formula  space group  system  functional  remark  result  measured
γ-copper(I) iodide  F-43m  -  r2SCAN+rVV10  -  calculated band gap 1.68 eV  band gap = 2.95 eV
monoclinic PrRbSe4  C2  -  r2SCAN+rVV10  4f moments left out  net magnetization 0.00 Bohr magnetons per atom  -
Fe2BiO  I41/amd  -  r2SCAN, for the best-conducting or the mean polarisation  above a zero of ε1 at 0.74 eV that is too damped to count  lowest plasmon energy for the most conductive or the average polarisation 13.07 eV  -
RbBaBi  P4/nmm  -  r2SCAN  -  cell volume per atom 53.6 A^3/atom  -
orthorhombic MnCoBiO5  Pbam  -  r2SCAN+U  -  E_form -1.50 eV atom⁻¹  -
Ba4Bi2HgZnO12  R-3  -  r2SCAN  -  crystal density 7.93 g/cm^3; cohesion energy 4.22 eV atom⁻¹; electronic DOS g(EF) 0.125 per eV per atom  -
orthorhombic ordered AuSn0.5Ge0.5  Pmmn  -  r2SCAN  -  crystal density 11.41 g/cm^3; decomposition energy (negative if stable) 63 meV atom⁻¹; cohesion energy 3.47 eV atom⁻¹; electronic DOS g(EF) 0.33 per eV per atom  -
orthorhombic SnHfS3  Pnma  carriers: electrons  HSE06 with spin-orbit coupling where it matters, at 300 K  -  m*_DOS,e (HSE06) 1.70 m_0  -
cubic aluminum nitride  F-43m  -  DD-RSH-CAM  -  calculated difference between the lowest direct and fundamental band gaps (E_dir − Eg) in DD-RSH-CAM 0.85 eV  -
orthorhombic AuKS  Cmcm  -  r2SCAN+rVV10  -  crystal density 5.65 g/cm^3; decomposition energy (negative if stable) -22 meV atom⁻¹; cohesion energy 3.45 eV atom⁻¹  -
hexagonal GaZnY  P63mc  (20-23) facet  r2SCAN  -  surface energy σ 1.45 J m⁻²  -
orthorhombic RhRe2B  Cmcm  -  r2SCAN  -  crystal density 16.55 g/cm^3; decomposition energy (negative if stable) 122 meV atom⁻¹; cohesion energy 6.85 eV atom⁻¹; electronic DOS g(EF) 0.63 per eV per atom  -
tetragonal scheelite bismuth vanadate  I41/a  -  DD-RSH-CAM with spin-orbit coupling  -  calculated band gap 3.67 eV  -
tetragonal V3Cu2AgSr2O12  I41/a  temperature: 400  Boltzmann equation in r2SCAN+U  -  mean phonon Γ/ω at 400 K (r2SCAN+U BTE) 6.68 %; coherence fraction κC/κL at 400 K (r2SCAN+U, BTE) 73.91 %  -
monoclinic Nb3CsO8  P21/m  -  HSE06  -  calculated min. direct gap 4.94 eV; calculated fundamental gap including spin–orbit effects 4.92 eV; crystal density 4.26 g/cm^3; decomposition energy (negative if stable) 48 meV atom⁻¹  -
rhombohedral FeCa6N5  R3c  -  r2SCAN  -  bulk modulus B0 60 GPa  -
rhombohedral Sn3Ag3Cu3GeSi6P12  R3m  -  HSE06  -  calculated min. direct gap 0.63 eV; crystal density 4.64 g/cm^3  -
monoclinic Ga4Zn9Te11  Cm  -  r2SCAN  -  crystal density 5.50 g/cm^3; decomposition energy (negative if stable) 26 meV atom⁻¹; cohesion energy 2.54 eV atom⁻¹  -
cubic Tc2TaTi  Fm-3m  spin-orbit: if heavy  the bands' velocities (r2SCAN, with PBEsol's spin-orbit correction)  -  Drude plasma frequency from r2SCAN, SOC-corrected where applicable 6.25 eV  -
monoclinic AuYO2  P2/c  wavelength: 193  HSE06 with independent particles, at long wavelengths  -  independent-particle refractive index n(λ → ∞) from the HSE06 band structure 2.28; long-wavelength birefringence in the independent-particle approximation with HSE06 bands 0.335  -
monoclinic Si3O6At  C2/m  -  r2SCAN  -  calculated min. direct gap 1.46 eV  -
orthorhombic RhPS  Pbca  (001) facet  r2SCAN+rVV10  -  surface energy σ 1.06 J m⁻²  -
tetragonal magnesium germanium nitride  P41212  -  Boltzmann equation in the hybrid HSE06  -  relative coherence contribution to the lattice thermal conductivity at 300 K (BTE, HSE06) 0.50 %; ratio of maximum to minimum directional lattice thermal conductivity at 300 K from the Boltzmann transport equation with HSE06 1.16; κL along the lowest-κL direction (HSE06, 300 K) 47.6 W/(m K); phonon ⟨Γ/ω⟩ at 300 K (HSE06, BTE) 0.52 %; average lattice thermal conductivity at 300 K from the Boltzmann transport equation (HSE06) 50.16 W/(m K)  -
rhombohedral ScY7O12  R-3  (11-23) facet  r2SCAN  -  surface energy σ 1.44 J m⁻²  -